Benchmark for LuAuSn (F-43m)

Lattice thermal conductivity at 300 K
- calculated, Boltzmann equation in PET-MAD, on a structure that the potential relaxed and DFT didn't, by the Boltzmann equation in a learned potential: 7.18 W/(m K)
- measured: 9 W/(m K) (thermal conductivity, polycrystal, 300 K, less the electrons' part, flash diffusivity with Dulong-Petit heat capacity)